Computed values

CsCl-type SrTe in Pm-3m, P = 1 GPa by rMGGAC -> calculated band gap 1.2 eV; vs expt.: SrTe (Fm-3m) at ambient pressure: smallest direct gap 3.6 eV (optical spectroscopy)
ordered NbW0.8Mo0.2 in P4/mmm by DFT (r2SCAN) -> calculated band gap 0.0 eV
Cd4PbTe5 in R3m by evGW@r²SCAN -> calculated band gap 1.6 eV
Al6ScCa in P4/mmm by hybrid DFT (HSE06) -> calculated band gap 0.0 eV
Sn2Pt4MgSr in R-3m, uniaxial strain ε = +1% along [0001] by v2-sregTM -> calculated band gap 0.0 eV
Al3Cu2NiZrSc2 in Amm2, under biaxial strain of +2.25% in the (100) plane by r²SCAN+rVV10 -> calculated band gap 0.0 eV
Zr4AlSiC2 in P-6m2, on the lattice of Zr4GaSiC2 by DFT (r2SCAN) -> calculated band gap 0.0 eV
Mo2WTe6 in C2/m, under biaxial strain of +2.4% in the (001) plane by optB88-vdW -> calculated band gap 0.0 eV
In4Cu4AgPd3 in P3m1 by DFT (PBEsol) -> calculated band gap 0.0 eV
Ta4WMo3 in C2/m by DFT (r2SCAN) -> calculated band gap 0.0 eV
HfZr2PtAu2Al3 in Amm2, -4.5% biaxial strain in the (001) plane by OFR2 -> calculated band gap 0.0 eV
HgMgNa2F6 in R3, ordering with R3 symmetry, 100% of pairs unlike by DFT (PBEsol) -> calculated band gap 2.9 eV
Al3Ga2PAs4 in Imm2, same cell size and shape as In2Al3PAs4 by DFT (PBEsol) -> calculated band gap 0.8 eV
Pd2Pt7Cu5W2 in I-42m by DFT (PBEsol) -> calculated band gap 0.0 eV
Zn4FeHf5 in P4/mmm by mBEEF -> calculated band gap 0.0 eV
CaSrBa2Li4P4 in C2/m, ε = +1.5% along [100], all other strain components zero by DFT (PBEsol) -> calculated band gap 0.7 eV